First-principles data

w-boron nitride (space group P6$_{3}$mc) ((0001) plane strained biaxially by -2.25%, remaining dimensions unchanged) was studied in DFT-PBEsol, where its calculated band gap equals 4.70 eV. Experiment gives unstrained BN (hexagonal, P63/mmc) a band gap of 5.95 eV (single crystal, direct, estimated from experiment).
A sheet of Hg2SnBr6 was studied in hybrid DFT (HSE06), where its calculated band gap equals 2.42 eV.
Within SCAN, HfZr2MoN4 (space group C2/m) is found to have a calculated band gap of 0.00 eV.
Within r²SCAN+D3(BJ), Mg$_{5}$O$_{6}$Zn (space group P31m) is found to have a calculated band gap of 3.72 eV.
Within GW (G0W0@PBEsol), cristobalite-type BPO4 (space group I-4) (-0.5% uniaxial strain along [100]) is found to have a calculated band gap of 10.62 eV.
Within DFT (LDA), ordered Ta$_{1.5}$Nb$_{1.5}$Pb (space group R32) is found to have a calculated band gap of 0.00 eV.
ZrWAg2S4 (space group P3m1) was studied in LDA (VWN), where its calculated band gap equals 0.00 eV.
Within DFT-PBE, ordered Sn$_{0.8}$Ge$_{0.2}$Se$_{0.2}$Te$_{0.8}$ (space group R3m) (under an applied pressure of 3 GPa) (remark: doubtful: the gap is so narrow that the bands may be crossed or inverted) is found to have a calculated band gap of 0.11 eV.
Within GW (G0W0@PBE), K2NiF4-type distrontium titanate (under an applied pressure of 8 GPa) is found to have a calculated band gap of 3.95 eV. When Sr2TiO4 (Ruddlesden-Popper n=1 layered perovskite, tetragonal, I4/mmm) at ambient pressure is measured, the band gap is 3.33 eV (powder, UV-Vis diffuse reflectance).
Within HSE06@PBE, AlAs$_{6}$Ga$_{5}$ (space group R3) is found to have a calculated band gap of 1.35 eV.
Within revPBE, Cu2O (space group Pn-3m) is found to have a calculated band gap of 0.41 eV. Measurements on Cu2O (Pn-3m) find a band gap of 2.17 eV (300 K, direct).
Ba2InSbSe5 (space group Cmc21) was studied in PBE+D3(BJ), where its calculated band gap equals 0.78 eV. In the lab, Ba2InSbSe5 (Cmc21) shows a band gap of 1.92 eV (powder).
Within PBE+D3, Al$_{2}$In$_{2}$O$_{3}$S$_{3}$ (space group R3) (under an applied pressure of 15 GPa) is found to have a calculated band gap of 0.00 eV.
LuO$_{3}$Y (space group P3m1) was studied in GW (G0W0@PBE) (remark: doubtful), where its calculated band gap equals 4.47 eV.
Within DFT-PBEsol, ordered Al$_{0.75}$Ga$_{0.25}$Te (space group I422) is found to have a calculated band gap of 0.00 eV.
wurtzite AlN (space group P63mc) was studied in PBE0, where its calculated band gap equals 6.28 eV. Experimentally, it has a band gap of 6.2 eV (adamantine, 300 K).
N$_{2}$O$_{3}$Rb$_{2}$SSe$_{2}$ (space group Pm) ((001) biaxial strain, ε = +0.8%) was studied in HSE06@PBE, where its calculated band gap equals 2.01 eV.
Within hybrid DFT (HSE06), LaN$_{3}$Sc$_{2}$ (space group P$\bar{3}$m1) (remark: doubtful: the step to a band edge, which was taken from another method's bands, may not hold here) is found to have a calculated band gap of 0.47 eV.
Within WC, MgZnO2 (space group Cm) (Cm order with 44% unlike pairs) is found to have a calculated band gap of 1.87 eV. When Mg0.5Zn0.5O (alloy) is measured, the band gap is 4.5 eV (film, metastable solid solution).
CuCrO2 (space group C2/m) was studied in RPBE, where its calculated band gap equals 1.39 eV. In experiments on CuCrO2 (R-3m), the band gap is 3.2 eV.
Within DFT (r2SCAN), Ba$_{2}$HfO$_{6}$Pb (space group P4/mmm) is found to have a calculated band gap of 0.83 eV.
Within hybrid DFT (HSE06), a 2D sheet of PbO (plumbous oxide) (lattice fixed to that of SnO) is found to have a calculated band gap of 3.87 eV.
Al$_{2}$GaN$_{4}$Y (space group P$\bar{4}$2m) (lattice fixed to that of ScGaAl$_{2}$N$_{4}$) was studied in GW (G0W0@PBE), where its calculated band gap equals 3.32 eV.
Within r²SCAN+D3(BJ), AsHLi$_{4}$ (space group I4$_{1}$/a) is found to have a calculated band gap of 1.30 eV.
GaS$_{2}$SbTe (space group Imm2) (under an applied pressure of 1 GPa) was studied in DFT (r2SCAN) (remark: doubtful: the gap is so narrow that the bands may be crossed or inverted), where its calculated band gap equals 0.04 eV.
Within hybrid DFT (HSE06), Ba$_{2}$FeNbO$_{6}$ (barium ferroniobate) (space group P4/mmm) (ordered, space group P4/mmm, 67% unlike pairs) is found to have a calculated band gap of 1.89 eV.
Within DFT (r2SCAN), RuCoNi (space group C2/m) (+3% uniaxial strain along [010]) is found to have a calculated band gap of 0.00 eV.
Within DFT-PBEsol, CdS (cadmium monosulfide) (space group P6$_{3}$/mmc) (-1% [11$\bar{2}$0] uniaxial strain) is found to have a calculated band gap of 0.61 eV. As measured, unstrained CdS (P63mc) has a band gap of 2.4 eV (295 K).
L1₁-ordered CuPt was studied in optB86b-vdW, where its calculated band gap equals 0.00 eV.
Sn2ZrTiO6 (space group Pmm2) (-1.5% uniaxial strain along [010]) was studied in rev-vdW-DF2, where its calculated band gap equals 1.51 eV.
Within r²SCAN+rVV10, Ga3B3N5As (space group P3m1) (at 2 GPa) is found to have a calculated band gap of 0.00 eV.
Within hybrid DFT (HSE06), tetradymite-type Sb$_{2}$SeTe$_{2}$ (remark: doubtful: the step to a band edge, which was taken from another method's bands, may not hold here) is found to have a calculated band gap of 0.00 eV. Measurements on it find a band gap of 0.34 eV (296 K, optical transmission).